Crystal, Symmetry, System, observed, Theory, Remark, Result
ScGa3O6, R3, -, -, SevenNet-l3i5 (machine-learned potential), without LO-TO splitting, highest optical phonon frequency at Γ 635 1/cm
SnPbGe3SiN8, No. 6, -, -, PBE, -, average Pb-site bond length (4 nearest neighbors) 2.134 angstrom
MgPbO2, No. 99, at 3 GPa, -, HSE06@PBE, -, computed bandgap 2.19 eV
SrBaZr2O6, No. 25, -, -, PW91, doubtful: it includes the strain energy of another functional's geometry, formation enthalpy -3.41 eV/atom
calcium iodide, -, ultrathin sheet, -, PBEsol, -, mean 2D Young's modulus 17.36 N/m
niobium phosphide, No. 109, -, -, optB88-vdW, -, atomic volume 16.2 Å3/atom
Cu2InAlO4, P-3m1, -, -, PBEsol, -, elastic constant C33 450.0 GPa; elastic constant C44 24.09 GPa
ordered Ge0.5Si0.5O2, No. 5, (001) in-plane biaxial strain of +1.5%, -, SevenNet-l3i5 (machine-learned potential), -, strain energy 1.500 meV/atom; mean in-plane stress (negative in compression) 0.966 GPa
PtZnO2, P4/nmm, -2.25% biaxial strain in the (001) plane, -, rev-vdW-DF2, doubtful, electron band mass 0.22 m₀
TaMoS4, P-6m2, -1% biaxial strain in the (0001) plane, -, PBE+D3(BJ), -, relative change in the (0001) interplanar spacing 0.269 %
ordered AlTe0.5Se0.5, No. 160, -, -, LDA+SOC, -, harmonic mean of the directional hole effective masses 0.291 m₀
Lu2ScAlO6, No. 87, -, -, PBEsol, -, formation enthalpy -3.30 eV/atom
vanadium nitride, No. 216, -, -, LAK, -, density of states within about 0.2 eV of the Fermi energy 1.051 states/eV per atom; average Fermi velocity 2.465 10⁵ m/s; energy relative to the rock-salt phase 129.7 meV/atom
ordered Sn0.5Ge0.5O2, No. 65, "+2.25% shear, axes [100] and [001]", -, PBEsol, -, lowest ω_opt(Γ) (< 0 if imaginary) 113.8 1/cm
TaAlCo6, No. 187, -, -, AM05, -, density of states within about 0.2 eV of the Fermi energy 1.328 states/eV per atom; electron spin polarization in an energy window around EF -57.84 %; maximum spin magnetic moment on a single atom 1.025 Bohr magnetons
purple plague (AuAl2), Fm-3m, at 4 GPa, AuAl2 (Fm-3m) at ambient pressure: volume = 18.00 Å³/atom (diffraction), PET-OMat-S (machine-learned potential), -, atomic volume 17.9 Å3/atom
ordered In0.5Al0.5N, No. 166, -, "In0.5Al0.5N (alloy, wurtzite, P63mc): optical gap = 2.56 eV (film, sputtered on sapphire, degenerate n-type 10^20-10^21 cm-3, Burstein-Moss shifted)", PBE, -, computed bandgap 1.95 eV
HfZrTi2O8, No. 6, +2% uniaxial deformation along [001], -, PET-OMAD-S (machine-learned potential), -, strain energy 0.852 meV/atom; stress along the uniaxial loading direction (positive for tension) 0.754 GPa
In2Ga2AlN5, No. 20, +0.5% uniaxial deformation along [010], -, PBE, -, a 4.692 angstrom; b-axis length 23.86 angstrom; c lattice constant 4.692 angstrom; theoretical density 5.894 g/cm³; average nearest-neighbor distance 2.007 angstrom; min. N–1NN distance 1.922 angstrom
Ti2TaNbAl12, No. 47, -1% uniaxial deformation along [100], -, SevenNet-l3i5 (machine-learned potential), -, strain energy 0.210 meV/atom; stress along the uniaxial loading direction (positive for tension) -0.417 GPa
ordered Ga0.5Sc0.5N, No. 156, lattice parameters set to GaAlN2 values, -, HSE06, -, computed minimum direct energy gap 4.515 eV
CoPd3GeSi3, Pm, -, -, LDA, -, atomic volume 13.8 Å3/atom
MoTeO4, No. 65, -, -, PBEsol, -, atomic volume 12.7 Å3/atom
zinc metatitanate, No. 12, lattice parameters set to ZnSnO3 values, -, PBE, doubtful, harmonic mean of the directional hole effective masses 1.600 m₀